DFT results

With r2SCAN meta-GGA, we obtain for stannite Cu2ZnSiS4 (space group I-42m) a volume of 18 Å³ per atom. As measured, Cu2ZnSiS4 (Pmn21) has a volume of 18.26 Å³/atom (296 K, diffraction).

Calculations on Sc3Se4 (space group Cmmm, No. 65) with r2SCAN meta-GGA yield a volume of 23 Å³ per atom.

With r2SCAN+rVV10, we obtain for HfTe4 (space group P4/mcc) a volume of 31 Å³ per atom.

With r2SCAN meta-GGA, we obtain for half-Heusler yttrium palladium bismuthide (treated as non-magnetic) a volume of 25 Å³ per atom.

With HSE06 hybrid DFT, we obtain for Cs6OCl4 (space group R-3c, No. 167) a volume of 40 Å³ per atom. As measured, Cs6OCl4 (R-3c) has a volume of 38.18 Å³/atom (diffraction).

Calculations on SrZnSi (space group P63/mmc, No. 194) with r2SCAN+rVV10 yield a volume of 24 Å³ per atom.

With r2SCAN meta-GGA, we obtain for Ti4MnRu3 (space group P4/mmm) a volume of 14 Å³ per atom.

Calculations on zuktamrurite (iron diphosphide) with r2SCAN meta-GGA yield a volume of 13 Å³ per atom.

Calculations on PrEuTe2 (space group R-3m, No. 166) with r2SCAN+rVV10 yield a volume of 33 Å³ per atom.

Calculations on Pt3In2 (space group P63/mmc, No. 194) with r2SCAN meta-GGA yield a volume of 19 Å³ per atom.

With r2SCAN meta-GGA, we obtain for ZnSb2O5 (space group Pbca, No. 61) a volume of 13 Å³ per atom.

Calculations on Bi4SnTe7 (space group P-3m1, No. 164) with r2SCAN+rVV10 yield a volume of 34 Å³ per atom.

With r2SCAN meta-GGA, we obtain for MgBeO2 (space group P3121, No. 152) a volume of 9 Å³ per atom.

Calculations on La2InGe2 (space group P4/mbm, No. 127) with r2SCAN meta-GGA yield a volume of 27 Å³ per atom.

Calculations on Gd2Co2Al (space group Immm) with r2SCAN meta-GGA yield a volume of 19 Å³ per atom. Experiment gives Gd2Co2Al (Immm) a volume of 19.27 Å³/atom (diffraction).

Calculations on In2Ti5N3 (space group R-3m) with r2SCAN meta-GGA yield a volume of 13 Å³ per atom.

Calculations on Mg2ZnS3 (space group Cc, No. 9) with r2SCAN+rVV10 yield a volume of 21 Å³ per atom.

Calculations on Ho2CTe (space group P63/mmc, No. 194) with r2SCAN+rVV10 yield a volume of 22 Å³ per atom.

With r2SCAN meta-GGA, we obtain for olivine lithium magnesium phosphate a volume of 10 Å³ per atom. Measurements on LiMgPO4 (Pnma) find a volume of 10.05 Å³/atom (diffraction).

Calculations on Fe4Ni (space group C2/m, No. 12) with DFT (PBEsol) yield a volume of 10 Å³ per atom.

With r2SCANh, we obtain for yttrium disulfide (space group P21/c, No. 14) a volume of 20 Å³ per atom.

With r2SCAN meta-GGA, we obtain for Ti2NH (space group P3m1, No. 156) a volume of 10 Å³ per atom.

Calculations on half-Heusler LiMgAs with r2SCAN meta-GGA yield a volume of 19 Å³ per atom.

With r2SCAN+U, we obtain for Fe3O2(BO3) (space group Pbam, No. 55) a volume of 10 Å³ per atom. In the lab, it shows a volume of 10.14 Å³/atom (diffraction).